Computed values

According to r²SCAN, Al4Pt5Pd4 [No. 87] has a mean atomic volume of 15 Å^3/atom.
According to r²SCAN, Zn36C [No. 164] (without spin polarization) has a mean atomic volume of 14 Å^3/atom.
According to r²SCAN, Cd2SrGe2 [No. 139] has a mean atomic volume of 24 Å^3/atom. In the lab, it shows a volume of 24.18 Å³/atom (diffraction).
According to r²SCAN, MnAlGe [Imm2] has a mean atomic volume of 14 Å^3/atom. In the lab, MnAlGe (P4/nmm) shows a volume of 15.15 Å³/atom (diffraction).
According to r2SCAN+U, Mo31O48Se [No. 146] has a mean atomic volume of 12 Å^3/atom.
According to r2SCAN+rVV10, Mg2Sc6O [No. 225] has a mean atomic volume of 21 Å^3/atom.
At the PBEsol level, Sc6AsSe5 [C2/m] shows a mean atomic volume of 20 Å^3/atom.
According to r²SCAN, MgLaGe2 [No. 141] has a mean atomic volume of 23 Å^3/atom.
At the r2SCAN+rVV10 level, Ga2BaGeSe6 [No. 1] shows a mean atomic volume of 27 Å^3/atom.
According to r²SCAN, Ir17CrLa27 [No. 1] has a mean atomic volume of 27 Å^3/atom.
According to r²SCAN, IrGe [Pnma] has a mean atomic volume of 16 Å^3/atom. As measured, it has a volume of 15.37 Å³/atom (diffraction).
According to r²SCAN, Bi2Ag2Ca [No. 129] has a mean atomic volume of 28 Å^3/atom.
According to r²SCAN, CoFe3 [No. 194] has a mean atomic volume of 12 Å^3/atom.
At the vdW-DF3-opt2 level, Bi4As2S3 [No. 164] shows a mean atomic volume of 26 Å^3/atom.
According to r²SCAN, Cu2Mo3Se4 [P-1] has a mean atomic volume of 20 Å^3/atom. In experiments on it, the volume is 18.30 Å³/atom (173 K, diffraction).
According to r2SCAN+rVV10, GaBa3As3 [No. 64] has a mean atomic volume of 32 Å^3/atom. Experimentally, GaBa3As3 (Pnma) has a volume of 32.41 Å³/atom (200 K, diffraction).
At the r2SCANh level, CaCo3O13P3 [No. 11] shows a mean atomic volume of 12 Å^3/atom.
According to r2SCAN+rVV10, HgK6Se4 [No. 186] has a mean atomic volume of 33 Å^3/atom.
According to r2SCAN+rVV10, Y6In2O [Fm-3m] has a mean atomic volume of 25 Å^3/atom.
According to r2SCAN+U+rVV10, Mn6Sr12O23 [No. 2] has a mean atomic volume of 13 Å^3/atom.
According to r2SCAN+rVV10, cubic V3Si has a mean atomic volume of 13 Å^3/atom. Measurements on V3Si (Pm-3n) find a volume of 13.30 Å³/atom (diffraction).
At the r2SCAN+rVV10 level, half-Heusler SnNiHf [No. 216] shows a mean atomic volume of 18 Å^3/atom. As measured, SnNiHf (F-43m) has a volume of 18.76 Å³/atom (diffraction).
According to r2SCANh, Ca3LaP3 [R3c] has a mean atomic volume of 25 Å^3/atom.
According to r²SCAN, Cs3ErTe3 [C2/m] has a mean atomic volume of 54 Å^3/atom.
At the r²SCAN level, Ga3Ta5B [No. 193] shows a mean atomic volume of 15 Å^3/atom.
According to r²SCAN, SnCa6O8 [No. 225] has a mean atomic volume of 14 Å^3/atom.
According to r2SCAN+rVV10, Ge4Se9 [No. 29] has a mean atomic volume of 29 Å^3/atom. Measurements on it find a volume of 28.94 Å³/atom (291 K, diffraction).
At the r²SCAN level, AgLa3N [No. 63] shows a mean atomic volume of 26 Å^3/atom.
At the r²SCAN level, La3Pt2Si3 [Cmcm] shows a mean atomic volume of 23 Å^3/atom.
According to r²SCAN, MnTiB3 [No. 63] has a mean atomic volume of 9 Å^3/atom.
At the r²SCAN level, Co3MnB4 [No. 6] shows a mean atomic volume of 8 Å^3/atom.
At the r2SCAN+rVV10 level, GaIn7Te4Se16 [No. 82] shows a mean atomic volume of 28 Å^3/atom.